Computed values

| crystal | space group | case | theory | remark | result | experimental value |
|---|---|---|---|---|---|---|
| PtCu2 | C2/m | (100) surface, 11.9 Å film | GGA-PBEsol | - | calculated band gap 0.00 eV | - |
| (010)-oriented ordered Ba0.5Sr0.5 surface | Cmmm, #65 | 16.8 Å film | GGA-PBEsol | - | work function 2.62 eV | - |
| (110)-oriented lanthanum monoxide surface | Fm-3m, #225 | 10.8 Å film | LDA | doubtful: it includes the strain energy of another functional's geometry | surface energy 1.62 J/m² | - |
| rhombohedral bismuth selenide | R-3m, #166 | - | LDA | - | volume 27.3 Å³ per atom | volume = 28.38 Å³/atom (diffraction) |
| ordered Sn0.5Ge0.5 | P3m1, #156 | neutral Ge vacancy defect (site 3 of 4), 32-atom cell | LDA | - | mean outward shift of the defect site's first shell of neighbours -0.401 Å; largest shift of a host atom 0.752 Å | - |
| Ga4AlSb5 | Imm2 | (100) surface, 8.8 Å film | MACE-MPA-0 (machine-learned potential) | - | surface energy 0.44 J/m² | - |
| Al6As4SbP | Cm | - | GGA-PBE | - | volume 24.1 Å³ per atom | - |
| MgCd2Te3 | P3m1 | Sb substituting for Te (next to 4 Cd), 1 in 12 | HSE | doubtful | calculated widest gap near the Fermi level 1.406 eV | - |
| Ti2TaVO8 | P1 | - | HSEsol | - | largest spin moment on one atom 1.495 μB | - |
| MgGa2GeN4 | I-4, #82 | Zn substituting for Ga (site 2 of 2), 1 in 10 | GGA-PBEsol | - | calculated widest gap near the Fermi level 1.754 eV; calculated gap between filled and empty levels 0.000 eV | - |
| (001)-oriented rock-salt hafnium nitride surface | Fm-3m, #225 | 4.5 Å film | GGA-PBEsol | - | density of states within about 0.2 eV of the Fermi level 0.472 states/eV per atom | - |
| Li4Mg2AuGa | R3m, #160 | - | SevenNet-l3i5 (machine-learned potential) | - | lowest optical phonon at the zone centre (negative if imaginary) 50.99 cm⁻¹ | - |